L12 ScGa3: theory against experiment

Volume
- calculated, WC: 16.68 Å³/atom
- calculated, DFT-LDA: 16.03 Å³/atom
- calculated, rSCAN: 16.86 Å³/atom
- calculated, GGA-PBE: 17.53 Å³/atom
- calculated, optB86b-vdW: 17.02 Å³/atom
- calculated, vdW-DF-C09: 16.93 Å³/atom
- calculated, optB88-vdW: 17.69 Å³/atom
- calculated, HSE: 17.04 Å³/atom
- calculated, PET-OMAD-S (machine-learned potential): 16.55 Å³/atom
- calculated, r²SCAN: 16.91 Å³/atom
- calculated, SevenNet-l3i5 (machine-learned potential): 17.53 Å³/atom
- calculated, PET-OMat-S (machine-learned potential): 17.53 Å³/atom
- calculated, r²SCAN+rVV10: 16.71 Å³/atom
- calculated, GGA-PBEsol: 16.59 Å³/atom
- lab: 17.17 Å³/atom (diffraction)

Electron-phonon coupling
- calculated, linear response in PBEsol: 0.53
- calculated, r²SCAN: 0.57
- lab: 0.45 (by McMillan's formula, inverted McMillan formula from Tc and the Debye temperature)

Lattice constant a
- calculated, r²SCAN: 4.078 Å
- calculated, GGA-PBE: 4.124 Å
- calculated, GGA-PBEsol: 4.051 Å
- lab: 4.092 Å (cubic AuCu3-type, powder X-ray diffraction)
- lab: 4.095 Å (diffraction)

Band gap
- calculated, rSCAN: 0.00 eV
- calculated, AM05: 0.00 eV
- calculated, HISS: 0.00 eV
- calculated, LDA (VWN): 0.00 eV
- calculated, WC: 0.00 eV
- calculated, PBEsol+SOC: 0.00 eV
- calculated, DFT-LDA: 0.00 eV
- calculated, GGA-PBEsol: 0.00 eV
- calculated, HSE: 0.00 eV
- calculated, SCAN: 0.00 eV
- calculated, PBE+SOC: 0.00 eV
- calculated, r²SCAN+SOC: 0.00 eV
- calculated, GGA-PBE: 0.00 eV
- calculated, r²SCAN: 0.00 eV
- lab: 0 eV (a metal, no gap)

Superconducting temperature
- calculated, r²SCAN: 2.3 K
- calculated, anisotropic Eliashberg theory in PBEsol: 1.7 K
- calculated, isotropic Eliashberg theory in PBEsol: 1.6 K
- calculated, r²SCAN, by McMillan's formula: 2.6 K
- calculated, r²SCAN, by Allen and Dynes formula: 2.7 K
- lab: 2.1 K (give or take 0.2, by magnetisation, heat capacity and resistivity, on a single crystal)